formula  space group  system  measured  theory  remark  result
FeSn4  I4/mmm, no. 139  -  -  HSE06  -  volume 22.5 Å^3/atom
Sc4ZrCu  P4/mmm, no. 123  -  -  vdW-DF2  -  formation energy -0.09 eV per atom
TaNb3AsN3  Pmm2, no. 25  -  -  HSE06  -  calculated bandgap energy 0.00 eV
CoZn2  P-3m1, no. 164  -  -  PBEsol  -  magnetic moment per atom 0.41 μB/atom
RuAsTe  P21/c  -  -  WC  doubtful: it includes the strain energy of another functional's geometry  formation energy -0.41 eV per atom
Ir2Ru  Immm, no. 71  -  -  LDA  -  near-Fermi-level density of states (DOS, window half-width ≈ 0.2 eV) 0.840 states/eV per atom; mean Fermi velocity ⟨vF⟩ 6.230 10⁵ m/s
1T-HfS2  P-3m1  at 1.5 GPa  HfS2 (P-3m1) at ambient pressure: band gap 2.06 eV (20 K, transmittance and thermoreflectance)  rev-vdW-DF2  -  calculated bandgap energy 0.72 eV
TaRu2Ti  Fm-3m, no. 225  -  -  LDA  -  volume 14.6 Å^3/atom
KLi6AsO6  R-3m, no. 166  -  -  r2SCAN+rVV10  -  directionally averaged hole effective mass (harmonic mean) 1.729 mₑ
MnP-type WP  Pnma  +2% uniaxial strain along [100]  -  HSE06  -  near-Fermi-level density of states (DOS, window half-width ≈ 0.2 eV) 0.291 states/eV per atom
Fr2MoAgBr6  Fm-3m  -  -  HSE06  -  magnetic moment per atom 0.30 μB/atom
Hf2MoC3  C2/m, no. 12  -  -  PBEsol+DMFT  -  calculated bandgap energy 0.00 eV